Nb3Ga2 (P4/mbm)
functional: MACE-MPA-0 (machine-learned potential)
volume: 16.9 Å^3/atom
expt.: volume 16.77 Å³/atom (diffraction)